MgMnRh2 (P4/mmm), neutral Rh-on-Mg antisite, 32-atom cell / DFT-PBEsol / mean density of states in a window of roughly ±0.4 eV centred on EF: 0.839 states/eV per atom / net spin magnetization integrated over the cell: 0.000 Bohr magnetons / highest spin magnetic moment among all atomic sites: 3.433 Bohr magnetons
FeRuLa₂Si₄ (#38) / DFT-PBEsol / a: 4.078 angstrom / unit-cell parameter b: 4.196 angstrom / lattice parameter c: 16.94 angstrom
H₂CuSe₂O₆ (#14), Bi dopant on a Cu site, on 1 of 4 sublattice sites / rMS-RPBEl (remark: not the ground state; doubtful: it includes the strain energy of another functional's geometry) / ΔE_sub: -0.30 eV
CuRb₄Si₂O₇ (#2), neutral O-site vacancy (site 4 of 4), supercell size: 28 atoms, reference: pure elements / optPBE-vdW (remark: doubtful: it includes the strain energy of another functional's geometry) / formation enthalpy: 4.89 eV
(11-20)-oriented Co₅Ir₂ surface (#166), t_film = 6.5 Å / DFT-PBEsol / mean density of states in a window of roughly ±0.2 eV centred on EF: 1.365 states/eV per atom / spin polarization near EF: -32.25 % / highest spin magnetic moment among all atomic sites: 1.887 Bohr magnetons
BaCuSF (barium copper sulfide fluoride), (100) film, t ≈ 8 Å, outermost F atoms replaced with Br / N12-SX / calculated min. direct gap: 2.736 eV
YTaO₄ (yttrium orthotantalate) (#109) / HSEsol / calculated min. direct gap: 5.055 eV; vs experiment: YTaO4 (C2/c): band gap = 5.0 eV (transmittance)
TiP₂S₆ (#146), sheet, 1-layer-thick film / rVV10 / electron effective mass m*: 5.20 mₑ
L12 PtFe₃, vanadium dopant on a Pt site, on 1 of 8 sublattice sites / PBEsol+DMFT / largest long-lived d-shell local moment in the paramagnetic state: 2.221 Bohr magnetons / max. d-shell μ_inst: 2.612 Bohr magnetons
(001)-oriented Mg₂NF surface (#141), t_film = 5.0 Å / HSE12s / calculated Eg: 2.52 eV
(010)-oriented VTa₂O₆ surface (#12), t_film = 7.4 Å / PBEsol+DMFT / largest long-lived d-shell local moment in the paramagnetic state: 2.949 Bohr magnetons / max. d-shell μ_inst: 3.025 Bohr magnetons
rock-salt SnTe (Fm-3m), Zr substituting for Sn, 1 in 16 / DFT-PBEsol (remark: doubtful: the moment doesn't fit the electron count, so bands are partly filled on this k-mesh) / net spin magnetization integrated over the cell: 0.550 Bohr magnetons / highest spin magnetic moment among all atomic sites: 0.301 Bohr magnetons
(11-20)-oriented Pd₄Sc₂LaMg surface (#166), t_film = 11.4 Å / DFT-r2SCAN / surface energy per unit area: 1.22 J/m2
ZnSe (P42/mnm) / DFT-r2SCAN / strong-absorption edge at α = 10 × 10⁴ cm⁻¹: 3.507 eV / refractive index at 193 nm: 2.418 / imaginary refractive index (193 nm): 1.618; vs experiment: ZnSe (F-43m): refractive index = 2.61 (at 600 nm, CVD material)
PtPdY₃La₂ (#2) / vdW-DF-cx (remark: doubtful: it includes the strain energy of another functional's geometry) / mixing energy relative to La₂Y₃Pt₂ and La₂Y₃Pd₂ in the C2/m structure: -0.823 meV per atom
FeIr2Pt (I-4m2), (100) surface, 3.8 Å film / DFT-HSE06 / net magnetic moment μ: 1.13 μB/atom